DFT results

Task: estimate the hybrid DFT (HSE06) result for Ga4YSr(100) surface (I-4m2, No. 119) (film thickness 8.4 Å).
Answer: calculated band gap 0.00 eV

Q: What does HSEsol give for SnZnRhIr (F-43m, No. 216)?
A: The calculated band gap is 0.00 eV.

Q: What does DFT (PBEsol) give for Zn2SrF6(010) surface (C2/m, No. 12) (film thickness 6.0 Å)?
A: The calculated band gap is 4.53 eV.

Task: estimate the HISS result for Al4InCo5 (P4/mmm, No. 123).
Answer: calculated band gap 0.00 eV

Experimentally, bulk CaI2 (P-3m1) has a band gap of 6.0 eV.
Task: estimate the evGW0@r²SCAN result for a two-dimensional crystal of CdI2-type CaI2 (P-3m1, No. 164) (2 layers thick).
Answer: calculated band gap 7.33 eV

Task: estimate the hybrid DFT (HSE06) result for MoW2Ta3(100) surface (P2/m, No. 10) (film thickness 5.6 Å).
Answer: calculated band gap 0.00 eV

Q: What does hybrid DFT (HSE06) give for Fe2MnF8 (I-42m, No. 121) (remark: not the ground state)?
A: The calculated band gap is 3.13 eV.

Task: estimate the r²SCAN+SOC result for Zn4Au3Rh2(0001) surface (P-3m1, No. 164) (film thickness 8.2 Å).
Answer: calculated band gap 0.00 eV

Measurements on Al2GaN3 (alloy, P63mc) find a band gap of 4.87 eV (film, optical transmittance and reflectance).
Q: What does hybrid DFT (HSE06) give for Al2GaN3(100) surface (I-4m2, No. 119) (film thickness 7.8 Å)?
A: The calculated band gap is 3.25 eV.

Q: What does DFT (r2SCAN) give for Sr4Po3S (Pm-3m, No. 221)?
A: The calculated band gap is 2.15 eV.

Task: estimate the GW (G0W0@HSE06) result for Rh2ScYTe2 (P-4m2, No. 115).
Answer: calculated band gap 0.83 eV

Task: estimate the hybrid DFT (HSE06) result for Ti2Sc3N4 (C2/m, No. 12).
Answer: calculated band gap 0.00 eV